Calculated properties

hexagonal HfN3TaV in No. 174 was studied in DFT (PBEsol), where its calculated electronic band gap equals 0.00 eV.

rhombohedral AsCsTe2 in No. 160 was studied in DD-r²SCANH, where its calculated electronic band gap equals 1.18 eV.

MgCu2SiS4 in I-42m (+2.25% biaxial strain in the (001) plane) was studied in DFT (PBEsol), where its calculated electronic band gap equals 1.54 eV. When unstrained MgCu2SiS4 (orthorhombic, Pmn21) is measured, the band gap is 3.2 eV.

TaVCu6Zn4 in I4/mmm (at 20 GPa) was studied in r²SCAN+SOC, where its calculated electronic band gap equals 0.00 eV.

Within HSE06 hybrid DFT, Ge2TeSe4S2 in C2 (-3% uniaxial strain along [010]) (remark: doubtful) is found to have a calculated electronic band gap of 0.24 eV.

Within HSE06+D3(BJ), trigonal Pt3Se10SnZr in No. 156 (under 3 GPa pressure) is found to have a calculated electronic band gap of 0.00 eV.

rhombohedral Al2Ga3P2Sb3 in No. 160 (strained +4.5% in shear between [11-20] and [1-100]) was studied in HISS, where its calculated electronic band gap equals 0.64 eV.

Within HSE06 hybrid DFT, orthorhombic Cr2GaInO8 in No. 44 (lattice parameters set to Mo2InGaO8 values) (remark: doubtful) is found to have a calculated electronic band gap of 0.81 eV.

TiO2 in I-4 (on the lattice of GeO2) was studied in evGW@r²SCAN, where its calculated electronic band gap equals 7.69 eV. As measured, unstrained TiO2 (phase not stated) has a band gap of 3.2 eV.

Within DFT-LDA, orthorhombic Hf2PdSi2 in No. 71 (under 1.5 GPa pressure) is found to have a calculated electronic band gap of 0.00 eV.

Within HSE06 hybrid DFT, rhombohedral Al2GaInN4 in No. 160 is found to have a calculated electronic band gap of 2.19 eV.

monoclinic AsCPV2 in No. 10 was studied in N12-SX, where its calculated electronic band gap equals 0.00 eV.

half-Heusler TiPtGe in F-43m (+1.5% uniaxial strain along [110], other dimensions held) was studied in evGW@r²SCAN, where its calculated electronic band gap equals 1.35 eV.

trigonal HfS4Sn in No. 164 was studied in HSE06+D3(BJ), where its calculated electronic band gap equals 1.91 eV.

Within HSE06+D3(BJ), rhombohedral gallium monosulfide (GaS) in No. 166 (strained +1.12% in shear between [1-100] and [0001]) is found to have a calculated electronic band gap of 2.41 eV. In experiments on GaS (3-layer polytype, R-3m), the band gap is 2.55 eV (film, room-temperature photoluminescence).

monoclinic Br5Ca2CdI in No. 8 (uniaxial [010] strain of +1.2%) was studied in rev-vdW-DF2, where its calculated electronic band gap equals 2.57 eV.

rhombohedral germanium monotelluride (strained +2.25% in shear between [0001] and [1-100]) was studied in HISS+SOC, where its calculated electronic band gap equals 0.65 eV. When unstrained GeTe (R3m) is measured, the optical gap is 0.8 eV (crystalline, approximate absorption edge, probably Burstein-shifted above the true gap).

HgZnS2 in Pna21 was studied in HSE06 hybrid DFT, where its calculated electronic band gap equals 1.71 eV.

orthorhombic gallium sesquisulfide (Ga2S3) in No. 44 ((001) in-plane biaxial strain of +0.5%) was studied in HSE06 hybrid DFT, where its calculated electronic band gap equals 2.63 eV. When unstrained Ga2S3 (Cc) is measured, the band gap is 3.2 eV.

rhombohedral ordered Mg0.5Hg0.5Te in No. 160 was studied in revM06, where its calculated electronic band gap equals 2.51 eV.

Within DD-r²SCANH, InGa2Al3As6 in P3m1 (+4.5% biaxial strain in the (0001) plane) is found to have a calculated electronic band gap of 0.89 eV.

Within HSE06 hybrid DFT, monoclinic Ac2Lu2S3Te3 in No. 8 is found to have a calculated electronic band gap of 1.00 eV.

monoclinic CdCu2S4Si in No. 7 was studied in HSE12s, where its calculated electronic band gap equals 2.83 eV. When CdCu2S4Si (wurtz-stannite, Pmn21) is measured, the band gap is 2.45 eV (300 K, indirect).

Within SCAN0, monoclinic CCs4N4Si in No. 12 is found to have a calculated electronic band gap of 3.22 eV.

CsRb3Br8 in Cm was studied in optPBE-vdW, where its calculated electronic band gap equals 1.67 eV.

Within HSE06+D3(BJ), triclinic Ge2PdS4SeTe in No. 1 (lattice parameters set to PdPt2TeS4Se values) is found to have a calculated electronic band gap of 0.00 eV.

monoclinic Ag3InSr2 in No. 8 was studied in r²SCAN+D3(BJ), where its calculated electronic band gap equals 0.00 eV.

Within HLE16, LaTiTaO6 in P-31c (+1% biaxial strain in the (0001) plane) (remark: doubtful) is found to have a calculated electronic band gap of 1.95 eV.

Within DSH, orthorhombic Hf2N2Te in No. 71 is found to have a calculated electronic band gap of 1.44 eV.

Within DSH, hexagonal dipotassium peroxide (KO) in No. 194 is found to have a calculated electronic band gap of 7.19 eV.

B5N2P2As in I-4m2 (-1% uniaxial strain along [001]) was studied in HSE06 hybrid DFT, where its calculated electronic band gap equals 1.01 eV.

Within HISS, Sr2Ag2PAs in Amm2 is found to have a calculated electronic band gap of 0.94 eV.